Computed values

skutterudite NiSb$_{3}$ | GGA-PBE (remark: without LO-TO splitting) | maximum zone-center phonon frequency (no LO-TO splitting): 213 cm-1
barium strontium zirconium oxide (BaSrZr$_{2}$O$_{6}$) (space group Fm$\bar{3}$m, No. 225) | MACE-MPA-0 (machine-learned potential) (remark: without LO-TO splitting) | maximum zone-center phonon frequency (no LO-TO splitting): 780 cm-1
anti-Ruddlesden-Popper Sr$_{4}$Sb$_{2}$O (space group I4/mmm, No. 139) | GGA-PBE (remark: without LO-TO splitting) | maximum zone-center phonon frequency (no LO-TO splitting): 284 cm-1
ordered InSe$_{0.5}$S$_{0.5}$ (space group P$\bar{6}$m2, No. 187) | LDA (remark: without LO-TO splitting) | maximum zone-center phonon frequency (no LO-TO splitting): 285 cm-1
Al6P5As (space group P-4m2) | SevenNet-0 (machine-learned potential) (remark: without LO-TO splitting) | maximum zone-center phonon frequency (no LO-TO splitting): 418 cm-1
Cd$_{3}$HgS$_{2}$Se$_{2}$ (space group Pm, No. 6) | Stillinger-Weber (force field) (remark: without LO-TO splitting) | maximum zone-center phonon frequency (no LO-TO splitting): 356 cm-1
Hf2GeSiO8 (space group Cmm2) | PET-OMat-S (machine-learned potential) (remark: without LO-TO splitting) | maximum zone-center phonon frequency (no LO-TO splitting): 816 cm-1
Sc-Zn-Tl compound ScZnTl (space group P6$_{3}$/mmc, No. 194) | MACE-MPA-0 (machine-learned potential) (remark: without LO-TO splitting) | maximum zone-center phonon frequency (no LO-TO splitting): 205 cm-1
hcp Ru (space group P6$_{3}$/mmc, No. 194) | PW91 (remark: without LO-TO splitting) | maximum zone-center phonon frequency (no LO-TO splitting): 251 cm-1
3R-MoSe$_{2}$ (space group R3m, No. 160), -1.5% biaxial strain in the (0001) plane | GFN1-xTB (tight binding) (remark: doubtful: it relaxed to a cell whose proportions differ from the given one's by over 8%; without LO-TO splitting) | maximum zone-center phonon frequency (no LO-TO splitting): 295 cm-1 [experiment: MoSe2 (bilayer, P63/mmc): highest zone-centre phonon 354 cm⁻¹ (few layers, 2 layers, 4 K, near-resonant Raman)]
L12 Ag$_{3}$Au, on the lattice of Ag3In | PET-OMAD-S (machine-learned potential) (remark: without LO-TO splitting) | maximum zone-center phonon frequency (no LO-TO splitting): 142 cm-1
WNi (space group P4/mmm), -0.8% biaxial strain in the (001) plane | CHGNet 0.3.0 (machine-learned potential) (remark: without LO-TO splitting) | maximum zone-center phonon frequency (no LO-TO splitting): 184 cm-1
FePS$_{3}$ (space group C2/m, No. 12) | rVV10 (remark: without LO-TO splitting) | maximum zone-center phonon frequency (no LO-TO splitting): 526 cm-1 [experiment: highest zone-centre phonon 579 cm⁻¹ (single crystal, 295 K, Raman)]
PbGeSi4N8 (space group F-43m) | PET-MAD-S 1.6+D3(BJ) (machine-learned potential) (remark: without LO-TO splitting) | maximum zone-center phonon frequency (no LO-TO splitting): 1019 cm-1
YLuScAlO$_{6}$ (space group R3, No. 146) | MACE-MPA-0 (machine-learned potential) (remark: without LO-TO splitting) | maximum zone-center phonon frequency (no LO-TO splitting): 611 cm-1
InAlPSb (space group P3m1, No. 156) | PET-OMat-S (machine-learned potential) (remark: without LO-TO splitting) | maximum zone-center phonon frequency (no LO-TO splitting): 422 cm-1